Computed values

mTASK run on LuVNO (P4/mmm, No. 123) finished: maximum atom-resolved spin moment = 2.653 μB
HSE06 run on Sc5MnPd4 (P4/mmm), spins alternating (100) planes (remark: doubtful) finished: maximum atom-resolved spin moment = 3.862 μB
HSE06 run on MoAl2SbO8 (Cmmm) (remark: not the ground state) finished: maximum atom-resolved spin moment = 0.899 μB
AM05 run on wolframite-type nickel(II) molybdate finished: maximum atom-resolved spin moment = 1.460 μB; vs measured: NiMoO4 (C2/m): ordered moment 1.45 μB (for Ni, 1.5 K, neutron powder diffraction)
PBEsol+SOC run on MnPtO₄ (C2/m, No. 12) finished: maximum atom-resolved spin moment = 2.836 μB, magnitude of the largest atomic orbital magnetic moment = 0.013 μB
rVV10 run on VCoSb (F4̄3m, No. 216), spin arrangement: tetrahedral finished: maximum atom-resolved spin moment = 1.001 μB, energy with respect to the calculation started from parallel spins = 42.92 meV per V atom
HSE06 run on LaCuSb2O7Cl (P4/mmm) finished: maximum atom-resolved spin moment = 0.786 μB
r2SCAN run on KCrS₂O₈ (P3̄, No. 147) finished: maximum atom-resolved spin moment = 2.843 μB
HSE06 run on ZrTiMoO₆ (Cm, No. 8), with the lattice vectors of HfZrMoO₆ finished: maximum atom-resolved spin moment = 1.739 μB
HSE06 run on Mo₂VS₆ (C2/m, No. 12) (remark: doubtful: the run may have ended in a false, metastable or unconverged electronic or spin state) finished: maximum atom-resolved spin moment = 0.103 μB
r²SCAN+rVV10 run on BaFe₄O₇ (P6₃/m, No. 176) (remark: not the ground state) finished: maximum atom-resolved spin moment = 4.103 μB
N12 run on In₂MnZnF₆ (Fm3̄m, No. 225), -3% uniaxial strain parallel to [110] finished: maximum atom-resolved spin moment = 4.513 μB
PBEsol run on SrCuCrS₃ (Cmcm, No. 63), all spins aligned parallel finished: maximum atom-resolved spin moment = 2.862 μB
HSE06+D3(BJ) run on NbMo₂Se₄Te₂ (P6̄m2, No. 187), -0.8% uniaxial strain parallel to [112̄0] finished: maximum atom-resolved spin moment = 0.326 μB
optB88-vdW run on Ag₂FeGeSe₄ (Pmn2₁, No. 31) (remark: not the ground state) finished: maximum atom-resolved spin moment = 3.069 μB
BEEF-vdW run on FeBi₂PbO₆ (R3, No. 146) finished: maximum atom-resolved spin moment = 1.664 μB
PBEsol+SOC run on C₁₄H₂₂CuN₄ (P1̄, No. 2), pressure: 1 GPa finished: maximum atom-resolved spin moment = 0.002 μB
HSE06 run on BaLaFeTaO₆ (I4̄, No. 82), uniaxial ε_[100] = -2.4%, ε_⊥ = 0 finished: maximum atom-resolved spin moment = 3.653 μB
HLE16 run on Cs₂FeSe₂ (Ibam, No. 72) finished: maximum atom-resolved spin moment = 3.378 μB
Hartree-Fock run on CrAlF6 (Fm-3m), on the lattice of MoAlF6 finished: maximum atom-resolved spin moment = 2.923 μB
TASK run on MgMnCl6 (P312) finished: maximum atom-resolved spin moment = 3.267 μB
r2SCAN run on manganese monotelluride (MnTe) (P6₃/mmc, No. 194), -1% biaxial strain parallel to (0001) finished: maximum atom-resolved spin moment = 4.117 μB; vs measured: unstrained MnTe (P63/mmc): ordered moment 4.35 μB (single crystal, for Mn, single-crystal neutron diffraction at 90 K)
r²SCAN+rVV10 run on FeMoS₄Cl (P4/nmm, No. 129) finished: maximum atom-resolved spin moment = 3.623 μB
HLE17 run on V₂Bi₅O₁₂ (C2/m, No. 12), ↑↓↑↓ spin stacking of (110) planes finished: maximum atom-resolved spin moment = 1.085 μB